formula & symmetry & case & functional & largest spin moment on one atom [μB] & energy relative to the unstrained cell [meV/atom] & mean in-plane stress, positive in tension [GPa] & lab value \\
\hline
MnBaSb$_{2}$ & I4/mmm & -2.4% biaxial strain parallel to (100) & DFT-PBEsol & 3.568 & 8.299 & -1.989 & MnBaSb2 (I4/mmm): ordered moment = 3.95 μB (for Mn, at 4 K, by neutron diffraction, on a single crystal) \\